Formula  Symmetry  System  Functional  Result  observed
BiSb3Se2Te4  -  sheet  PBE+D3(BJ)  conduction band minimum below the vacuum level 4.41 eV  -
rhombohedral In₄CdAs₄S(11-20) surface  R3m  4.3 Å thin film  DFT-HSE06  conduction band minimum below the vacuum level 3.43 eV  -
orthorhombic TiNiSi  Pnma  -  DFT-PBE  density of states within about 0.4 eV of the Fermi energy 0.527 states/eV per atom  -
hexagonal BaCl₂  -  -  SevenNet-l3i5 (machine-learned potential)  cell volume per atom 30.4 Å3/atom  BaCl2 (Fm-3m): volume 32.95 Å³/atom (diffraction)